Computed values

crystal	symmetry	measured	method	remark	result
tetragonal TiGa3(101) deposited on orthorhombic MgTe2O5(010)	-	-	r2SCAN+rVV10 with HSE06 band edges	this method failed a lab check: a barrier's change between two metals on one substrate	electron barrier 1.47 eV; hole barrier 1.81 eV
P3121 BiPO4(10-10) on P42/mnm SnO2(110)	-	-	r2SCAN+rVV10	-	shortest distance across 2.09 Å
F-43m BeS(110) on Fm-3m KBr(100)	-	-	r2SCAN+rVV10 with HSE06 band edges	-	valence offset (film less substrate) 0.752 eV; conduction offset (film less substrate) -0.685 eV
Rh2PrSi2	I4/mmm	band gap 0 eV (a metal, no gap)	r2SCAN	4f levels left out	theoretical band gap 0.0 eV
hexagonal Re(10-10)/cubic PbSe(100) junction	-	-	r2SCAN+rVV10	this method failed a lab check: work of separation	work of separation 2.13 J/m²
cubic CdTe(110)/cubic Si(110) heterojunction, coincidence cell 3	-	the interface of Si with CdTe: valence band offset 0.75 eV (in size, amorphous Si on cleaved CdTe, photoemission), conduction band offset 0.42 eV (in size, amorphous Si on cleaved CdTe, photoemission)	r2SCAN+rVV10 with HSE06 band edges	-	valence offset (film less substrate) -0.600 eV; conduction offset (film less substrate) -0.424 eV
Pd(111) coating on Ga2O3(010) (β-gallia type)	-	-	r2SCAN+rVV10	this method failed a lab check: a work of adhesion's change between two substrates	work of separation 1.85 J/m²; work of adhesion (at most twice the metal's surface energy) 1.85 J/m²; contact angle 91.2 degrees
cubic LaMg(100) deposited on tetragonal BaTiO3(100)	-	-	r2SCAN+rVV10 with HSE06 band edges	this method failed a lab check: a barrier's change between two metals on one substrate	electron barrier 0.0952 eV; hole barrier 3.19 eV
film of HfGe2 on AlAs(001)	-	-	r2SCAN	-	interface energy 0.0164 J/m²
Pnma YScO3(001) on I-42d CuInS2(110), fit 2	-	-	r2SCAN+rVV10	-	work of separation 1.13 J/m²; shortest distance across 1.96 Å; interface dipole -0.781 eV
NbInO3	R-3	-	r2SCAN	-	net magnetic moment 0.0 μB/atom
Cmc21 Sr2Nb2O7(010) on P42/mnm SnO2(100)	-	-	r2SCAN+rVV10 with HSE06 band edges	-	valence offset (film less substrate) 0.470 eV; conduction offset (film less substrate) 1.67 eV